| Compound | Space group | Case | Functional | Result | measured |
|---|---|---|---|---|---|
| zinc blende GaSb | - | - | PBEsol | Vickers hardness (empirical estimate) 4.606 GPa; longitudinal speed of sound in a polycrystal 4.053 km/s; transverse speed of sound in a polycrystal 2.340 km/s; elastic Debye temperature 253.1 K | Knoop hardness 4.5 GPa, longitudinal speed of sound 4.26 km/s (298 K), transverse speed of sound 2.52 km/s, Debye temperature 266 K (zincblende, 300 K) |
| trigonal TaGe2Sb | #156 | - | r²SCAN+D3(BJ) | density 7.640 g/cm³; mean distance to the nearest neighbour 2.658 Å; lattice constant a 4.053 Å; lattice constant c 20.53 Å; mean distance from the Ta site to its first shell of neighbours 2.728 Å | - |
| tetragonal PbVO4 | #141 | - | r2SCAN | computed band gap 0.00 eV | - |
| trigonal ordered GaAs0.5Sb0.5 | #156 | on the lattice of Al2AsSb | WC | bulk modulus 55 GPa | - |